{"compound": "NaB6C", "space_group": "Amm2", "method": "r²SCAN", "calculated smallest valence-to-conduction band gap at the same k-point [eV]": 1.752}
{"compound": "Cd2Zn3S2Se3", "space_group": "Imm2", "method": "GGA-PBEsol", "incompressibility [GPa]": 64}
{"compound": "DyCu3B2", "space_group": "P6/mmm", "method": "r²SCAN", "atomic volume [Å3/atom]": 11.9}
{"compound": "PtCuAl3", "space_group": "I4mm", "method": "GGA-PBEsol", "atomic volume [Å3/atom]": 14.3}
{"compound": "Cd2TeCl2", "space_group": "P-3m1", "method": "DFT-LDA", "atomic volume [Å3/atom]": 24.4}
{"compound": "Ag2GeS3", "space_group": "Cmc21", "method": "r²SCAN", "mh* (harmonic average over directions) [m_e]": 0.968}
{"compound": "Pb3SnS4", "space_group": "Pmm2", "system": "+2.4% uniaxial strain along [010]", "method": "rev-vdW-DF2", "longest Sn–X distance (X = first-shell neighbor) [Å]": 3.233, "strain averaged over the two transverse directions [%]": -0.798}
{"compound": "V2Os", "space_group": "P-3m1", "method": "SevenNet-l3i5 (machine-learned potential)", "incompressibility [GPa]": 228}
{"compound": "TiCu2Al", "space_group": "Fm-3m", "system": "+2.4% biaxial strain in the (111) plane", "measured": "unstrained TiCu2Al (Fm-3m): volume = 13.66 Å³/atom (diffraction)", "method": "EAM (force field)", "atomic volume [Å3/atom]": 15.1}
{"compound": "UFeGa5", "space_group": "I4/mmm", "method": "r²SCAN", "density of electronic states g(E) within roughly 0.4 eV on either side of the Fermi level [states/eV per atom]": 0.599, "spin polarization near EF [%]": -23.63, "highest spin moment of any atom [μ_B]": 2.383}
{"compound": "TlInF6", "space_group": "R-3", "method": "WC", "calculated E_gap [eV]": 2.74}
{"compound": "carbon dioxide", "space_group": "Pa-3", "system": "at 1.5 GPa", "method": "DFT-LDA", "calculated E_gap [eV]": 7.28}
{"compound": "Pd3Bi", "space_group": "I4/mmm", "method": "r²SCAN", "formation enthalpy [eV per atom]": -0.24}
{"compound": "Hg2ZnS2Se", "space_group": "I4mm", "method": "r²SCAN", "power reflection coefficient at 589 nm [%]": 31.81, "refractive index at 589 nm": 3.434, "refractive index at 193 nm": 1.274, "extinction coefficient κ (λ = 193 nm)": 1.631}
{"compound": "LaLiIn5", "space_group": "P4/mmm", "method": "WC", "density of electronic states g(E) within roughly 0.2 eV on either side of the Fermi level [states/eV per atom]": 0.438}
{"compound": "Ge2SnSSe5", "space_group": "Cm", "method": "r2SCAN+D3(BJ)", "formation enthalpy [eV per atom]": -0.27}
{"compound": "ScCoTiSi2", "space_group": "C2/m", "method": "vdW-DF2", "density of electronic states g(E) within roughly 0.2 eV on either side of the Fermi level [states/eV per atom]": 0.614}
{"compound": "NiAg8", "space_group": "I4/mmm", "method": "GGA-PBEsol", "remark": "without LO-TO splitting", "highest phonon wavenumber at q = 0 (without LO–TO splitting) [1/cm]": 176}
{"compound": "C40H42", "space_group": "P-1", "system": "at 1 GPa", "method": "HSE06+D3(BJ)", "electron effective mass m* [m_e]": 2.55}
{"compound": "Fe5Ni6Al", "space_group": "Immm", "system": "+0.75% uniaxial strain along [001]", "method": "EAM (force field)", "atomic volume [Å3/atom]": 11.7}
{"compound": "V3In", "space_group": "P4/mmm", "method": "r2SCAN+SOC", "density of electronic states g(E) within roughly 0.2 eV on either side of the Fermi level [states/eV per atom]": 0.655, "mean carrier speed at the Fermi energy [10⁵ m/s]": 2.747}
{"compound": "Cs2LiBiCl6", "space_group": "Fm-3m", "method": "PET-OMAD-S (machine-learned potential)", "shear modulus (VRH average) [GPa]": 11.23, "Young's modulus (Voigt–Reuss–Hill average) [GPa]": 28.77, "elastic constant C11 [GPa]": 36.15, "elastic constant C12 [GPa]": 14.77, "elastic constant C44 [GPa]": 11.61, "Poisson's ratio (Hill)": 0.281}
{"compound": "ScPd6Bi", "space_group": "P4/mmm", "method": "HSE", "remark": "doubtful: it includes the strain energy of another functional's geometry", "formation enthalpy [eV per atom]": -0.73}
{"compound": "Ag2HgSnSTe3", "space_group": "Cm", "method": "PET-OMat-S (machine-learned potential)", "remark": "without LO-TO splitting", "highest phonon wavenumber at q = 0 (without LO–TO splitting) [1/cm]": 276}
{"compound": "BaAl2ZrO6", "space_group": "P21/c", "system": "+1.2% biaxial strain in the (001) plane", "method": "GGA-PBEsol", "atomic volume [Å3/atom]": 13.7}
{"compound": "NbRu2Li", "space_group": "Fm-3m", "system": "on the lattice of NbRu2Zn", "method": "PET-OMat-S (machine-learned potential)", "shear modulus (VRH average) [GPa]": 50.54, "Young's modulus (Voigt–Reuss–Hill average) [GPa]": 136.8, "elastic constant C11 [GPa]": 212.9, "elastic constant C12 [GPa]": 125.7, "elastic constant C44 [GPa]": 55.82, "Poisson's ratio (Hill)": 0.353}
{"compound": "Cs3SF", "space_group": "Pm-3m", "method": "GGA-PBEsol", "electron effective mass m* [m_e]": 0.27}
{"compound": "RhPd", "space_group": "I41/amd", "system": "+2% uniaxial strain along [001]", "method": "PET-OMat-S (machine-learned potential)", "atomic volume [Å3/atom]": 14.7}
{"compound": "Ta3Ir4Co", "space_group": "P4/mmm", "system": "on the lattice of Ta3Ir4Al", "method": "GGA-PBEsol", "density of electronic states g(E) within roughly 0.2 eV on either side of the Fermi level [states/eV per atom]": 0.935, "spin polarization near EF [%]": -17.82, "highest spin moment of any atom [μ_B]": 1.876}
{"compound": "Bi2Te3", "space_group": "Fdd2", "measured": "Bi2Te3 (R-3m): hole mass = 0.21 m_e (300 K)", "method": "GGA-PBEsol", "remark": "doubtful: the gap is so narrow that the bands may be inverted", "mh* (harmonic average over directions) [m_e]": 0.284}
{"compound": "Mg2AlTaO6", "space_group": "R3", "method": "MACE-MPA-0 (machine-learned potential)", "minimum optical phonon frequency ω_min at the Γ point (imaginary modes negative) [1/cm]": 190.8}
{"compound": "scheelite-type calcium molybdate", "measured": "volume = 12.99 Å³/atom (298 K, diffraction)", "method": "r²SCAN", "atomic volume [Å3/atom]": 13.0}